Calculated properties

[PET-OMat-S (machine-learned potential)] TaNi2 (I4/mmm): atomic volume = 13.2 Å3/atom; vs measured: volume = 13.11 Å³/atom (diffraction)
[PBEsol] SnSi3 (Cmcm): atomic volume = 23.7 Å3/atom
[r²SCAN+D3(BJ)] ZnPS3 (C2/m): atomic volume = 19.6 Å3/atom
[MACE-MPA-0 (machine-learned potential)] Li (Fm-3m): atomic volume = 20.0 Å3/atom; vs measured: volume = 21.35 Å³/atom (diffraction)
[PBE+D3(BJ)] HfSSe (C2/m): atomic volume = 23.0 Å3/atom
[PET-OMat-S (machine-learned potential)] K2Li2HfTiN4 (I-42m): atomic volume = 16.5 Å3/atom
[rev-vdW-DF2] GeS (R3m): atomic volume = 20.5 Å3/atom; vs measured: GeS (Pnma): volume = 20.48 Å³/atom (diffraction)
[LAK] beta-LiAg (Pm-3m): atomic volume = 17.2 Å3/atom; vs measured: volume = 15.90 Å³/atom (diffraction)